First-principles data

DFT (PBEsol) predicts that a (110) slab of Si₃C in Imm2, no. 44 (16.1-Å-thick slab) has a vacuum work function of 4.5 eV.
DFT (PBEsol) predicts that ordered Mg₀.₂Cd₀.₂Zn₀.₆S in R3m, no. 160 has a hole effective mass (harmonic mean over directions) of 0.533 m0, a Hill shear modulus of 25.25 GPa, an E_Hill of 67.56 GPa, a c11 of 103.6 GPa and a c12 of 53.86 GPa.
r2SCAN meta-GGA gives a bismuth atom occupying a tantalum lattice site (Bi_Ta) in TiTaCN in R3m, no. 160 (substitution level 1/7) a ΔE_sub of 7.6 eV.
rev-vdW-DF2 gives a (110) slab of Hf₂CN in P4/mmm, no. 123 (9.1-Å-thick slab) an E_surf of 1.9 J m⁻².
r2SCAN meta-GGA predicts that a bismuth atom occupying a tellurium lattice site (Bi_Te) (3-fold site) in CsGdCdTe₃ in Cmcm, no. 63 (substitution level 1/18) has a net spin magnetisation per cell of 43 Bohr magnetons and a highest spin moment of any atom of 7.048 Bohr magnetons.
MACE-MPA-0 (machine-learned potential) gives LiHg3 in P63/mmc a ΔHf of -0.2 eV per atom. In experiments on it, the formation enthalpy is -110 kJ/mol (give or take 0.022, at 291 K).
DFT (PBEsol) gives a (11-20)-oriented slab of AuCd (thickness of about 8 Å, with substitution of the outermost Cd by Tl) a vacuum work function of 4.1 eV.
DFT (PBEsol) predicts that In substituting for Ga (site 2 of 2) in Ga3AlP4 in Pmm2 (1 in 12) has a theoretical maximum gap around the Fermi energy of 1.476 eV and a theoretical HOMO-LUMO gap of 1.476 eV.
DFT (PBEsol) gives a niobium atom occupying a titanium lattice site (Nb_Ti) (next to 6 C) in Zr₂Ti₂C₃N in R3m, no. 160 (12.5% Nb-doped) a mean density of states in a window of roughly ±0.4 eV centred on EF of 0.240 states/eV per atom.
DFT (PBEsol) gives a (001) slab of CrB-type NbB (4.8-Å-thick slab) a vacuum work function of 3.7 eV. When NbB (Cmcm) is measured, the work function is 3.61 eV (298 K).
DFT (PBEsol) gives a nanosheet of Hf₂ZrS₆ a CBM depth below vacuum of 5.2 eV.
MACE-MPA-0 (machine-learned potential) predicts that LaNiZnSi in Cmmm has a Hill shear modulus of 41.59 GPa and an E_Hill of 106.5 GPa.